DFT results

With r2SCAN, we obtain for MnFe2Ru (space group No. 139) (remark: without LO-TO splitting) a highest zone-center phonon frequency of 228 cm-1.

Calculations on 2H-TaS2 with rev-vdW-DF2 (remark: without LO-TO splitting) yield a highest zone-center phonon frequency of 400 cm-1. As measured, it has a highest zone-centre phonon of 404 cm⁻¹ (2H, single crystal, 300 K, Raman spectroscopy).

With rVV10, we obtain for CuZnI3Br (space group P1) (remark: without LO-TO splitting) a highest zone-center phonon frequency of 202 cm-1.

Calculations on In2Ga2P3Bi (space group No. 160) with PET-OMAD-S (machine-learned potential) (remark: without LO-TO splitting) yield a highest zone-center phonon frequency of 348 cm-1.

Calculations on B2NP (space group No. 31) with PBEsol (remark: without LO-TO splitting) yield a highest zone-center phonon frequency of 996 cm-1.

Calculations on MnPdNi2 (space group No. 123) with PBEsol (remark: without LO-TO splitting) yield a highest zone-center phonon frequency of 273 cm-1.

Calculations on Zr4W (space group No. 87) with PBEsol (remark: without LO-TO splitting) yield a highest zone-center phonon frequency of 191 cm-1.

Calculations on YNbS4 (space group P2/c) with PBEsol (remark: without LO-TO splitting) yield a highest zone-center phonon frequency of 426 cm-1.

With rVV10, we obtain for As2Se3 (space group No. 12) (uniaxial strain ε = -1.5% along [010]) (remark: without LO-TO splitting) a highest zone-center phonon frequency of 230 cm-1.

With PET-MAD-S 1.6 (machine-learned potential), we obtain for KCaScF6 (space group No. 174) (remark: without LO-TO splitting) a highest zone-center phonon frequency of 444 cm-1.

Calculations on W5Ti3 (space group No. 115) with EAM (force field) (remark: without LO-TO splitting) yield a highest zone-center phonon frequency of 398 cm-1.

With PBEsol, we obtain for PtNiCuAl3 (space group P4mm) (remark: without LO-TO splitting) a highest zone-center phonon frequency of 367 cm-1.

With r2SCAN, we obtain for anatase HfO2 (space group No. 141) (uniaxial strain ε = +1% along [001]) (remark: without LO-TO splitting) a highest zone-center phonon frequency of 670 cm-1. Experiment gives unstrained HfO2 (monoclinic, P21/c) a highest zone-centre phonon of 774 cm⁻¹ (highest Raman-active mode, Raman spectroscopy).

With r2SCAN, we obtain for In4AlN5 (space group Imm2) (+2.4% uniaxial strain along [010]) (remark: without LO-TO splitting) a highest zone-center phonon frequency of 667 cm-1.

With rVV10, we obtain for H2InBr5 (space group P1) (on the lattice of H2GaBr5) (remark: without LO-TO splitting) a highest zone-center phonon frequency of 2227 cm-1.

With PBEsol, we obtain for Fe2CoNiPd4P4 (space group No. 121) ([100]–[001] shear strain: +2.25%) (remark: without LO-TO splitting) a highest zone-center phonon frequency of 462 cm-1.

Calculations on CsBrCl2 (space group No. 194) with r2SCAN (remark: without LO-TO splitting) yield a highest zone-center phonon frequency of 294 cm-1.

With r2SCAN+D3(BJ), we obtain for Ba2MgCl6 (space group P-62m) (remark: without LO-TO splitting) a highest zone-center phonon frequency of 260 cm-1.

Calculations on scheelite-type ZrGeO4 (10 GPa) with PBEsol (remark: without LO-TO splitting) yield a highest zone-center phonon frequency of 802 cm-1. As measured, ZrGeO4 (I41/a) at ambient pressure has a highest zone-centre phonon of 802 cm⁻¹ (powder, Raman spectroscopy).

Calculations on Ba2SrO3 (space group No. 71) with rigid-ion Morse (force field) (remark: without LO-TO splitting) yield a highest zone-center phonon frequency of 372 cm-1.

Calculations on MgCd2O3 (space group No. 71) with PBEsol (remark: without LO-TO splitting) yield a highest zone-center phonon frequency of 443 cm-1.

Calculations on KNa2Sb (space group No. 225) ((001)-plane biaxial strain: +0.8%) with PBEsol (remark: without LO-TO splitting) yield a highest zone-center phonon frequency of 146 cm-1.

Calculations on NiAs-type ScTe (+2% [1-100] uniaxial strain, lateral dimensions fixed) with PBEsol (remark: without LO-TO splitting) yield a highest zone-center phonon frequency of 220 cm-1.

Calculations on L21 YAu2In with PET-OMat-S (machine-learned potential) (remark: without LO-TO splitting) yield a highest zone-center phonon frequency of 136 cm-1.

With r2SCAN, we obtain for AgIn2GaF6 (space group No. 164) (remark: without LO-TO splitting) a highest zone-center phonon frequency of 508 cm-1.

Calculations on SnZn4Se5 (space group No. 119) with PET-MAD-S 1.6 (machine-learned potential) (remark: without LO-TO splitting) yield a highest zone-center phonon frequency of 229 cm-1.

With HSE06, we obtain for ordered ZrGe0.25Sn0.75 (space group No. 215) (remark: without LO-TO splitting) a highest zone-center phonon frequency of 212 cm-1.

Calculations on Sr2IrCd (space group Cm) (+1.5% biaxial strain in the (001) plane) with HSE06 (remark: without LO-TO splitting) yield a highest zone-center phonon frequency of 160 cm-1.

Calculations on YZrZn2 (space group No. 225) with HISS (remark: without LO-TO splitting) yield a highest zone-center phonon frequency of 195 cm-1.

With PBEsol, we obtain for RuAg3 (space group No. 187) (remark: without LO-TO splitting) a highest zone-center phonon frequency of 201 cm-1.

With PBEsol, we obtain for alpha-Li2O (+4.5% [001] uniaxial strain, lateral dimensions fixed) (remark: without LO-TO splitting) a highest zone-center phonon frequency of 532 cm-1. In experiments on unstrained Li2O (antifluorite, Fm-3m), the highest zone-centre phonon is 520 cm⁻¹ (powder, Raman spectroscopy).

Calculations on GeSb2SeTe3 (space group No. 160) with rVV10 (remark: without LO-TO splitting) yield a highest zone-center phonon frequency of 173 cm-1.